How well do first-principles methods describe C16H10F4I2N6O2 (P-1)?

Volume: calculated: r2SCAN+rVV10 11.46 Å³/atom | measured: 12.45 Å³/atom (293 K, diffraction)